DFT results

- In4Al2N3As3 (P3m1, No. 156): r2SCAN+D4 (remark: doubtful: it includes the strain energy of another functional's geometry) E_f -0.22 eV/atom
- kesterite ZnCu2GeSe4: DFT-LDA reflectivity R(λ = 589 nm) 27.65 %, n(589 nm) 2.941, optical extinction coefficient at a wavelength of 589 nm 0.853, n(193 nm) 2.080, optical extinction coefficient at a wavelength of 193 nm 2.312
- B-Ta2O5 (C2/c), +2% biaxial strain in the (100) plane: HSE06 hybrid DFT cell volume per atom 12.4 A^3/atom; vs experiment: unstrained Ta2O5 (Pmmm): volume 12.73 Å³/atom (diffraction)
- Ga4PAs3 (Amm2): HSE06 hybrid DFT calculated E_g (direct) 1.421 eV; vs experiment: Ga4PAs3 (alloy, F-43m): band gap 1.72 eV (film, photoluminescence)